First-principles data

Q: What does hybrid DFT (HSE06) give for Zn2SrO3 in Immm, #71?
A: The calculated lowest direct band-gap energy E_dir is 3.619 eV, the hole conductivity effective mass (directional harmonic mean) is 0.983 m_e, the shear modulus (VRH average) is 59.98 GPa, the VRH-averaged elastic modulus E is 156.0 GPa, the Voigt-Reuss-Hill Poisson ratio ν_VRH is 0.300 and the longitudinal acoustic velocity (polycrystalline average) is 5.935 km s⁻¹.

Q: What does DFT (PBEsol) give for Zn5CdSTe3Se2 in Pm, #6 (lattice parameters set to MgZn5STe3Se2 values)?
A: The calculated lowest direct band-gap energy E_dir is 0.737 eV.

Task: estimate the DFT (PBEsol) result for AgCuBi2O4 in P-6m2, #187 (lattice parameters set to Y2CuAgO4 values).
Answer: calculated lowest direct band-gap energy E_dir 1.382 eV

Q: What does PBEsol+D3(BJ) give for H4SnNCl3 in R3, #146 (remark: doubtful: it relaxed to a cell whose proportions differ from the given one's by over 8%)?
A: The calculated lowest direct band-gap energy E_dir is 1.626 eV.

Task: estimate the HSE06+D3(BJ) result for C6H10Cl4N4Ni in P-1, #2.
Answer: calculated lowest direct band-gap energy E_dir 3.769 eV

Q: What does hybrid DFT (HSE06) give for Ga5InAsP5 in P3m1, #156?
A: The calculated lowest direct band-gap energy E_dir is 1.311 eV.

Q: What does HISS give for C14H12N2S4 in P-1, #2 (at 4 GPa)?
A: The calculated lowest direct band-gap energy E_dir is 1.975 eV.

Q: What does SCAN0 give for barium metasilicate in P212121, #19 (biaxially strained by +2.4% in the (001) plane, cell otherwise fixed)?
A: The calculated lowest direct band-gap energy E_dir is 7.226 eV and the median optical transition energy E_med is 14.15 eV.

Q: What does DD-r2SCANH give for C7H5IO2 in P21, #4 (at 1.5 GPa)?
A: The calculated lowest direct band-gap energy E_dir is 3.723 eV.

Task: estimate the MS2 result for CdSiSbAs in I212121, #24.
Answer: calculated lowest direct band-gap energy E_dir 0.513 eV

Q: What does HSE12 give for In4GaB2P7 in Imm2 (+3% biaxial strain in the (010) plane, other dimensions held)?
A: The calculated lowest direct band-gap energy E_dir is 1.391 eV and the median optical transition energy E_med is 5.065 eV.

Q: What does hybrid DFT (HSE06) give for monoclinic Cu2GeS3 in Cc?
A: The calculated lowest direct band-gap energy E_dir is 1.433 eV.
In the lab, it shows a band gap of 1.59 eV (exciton photoluminescence).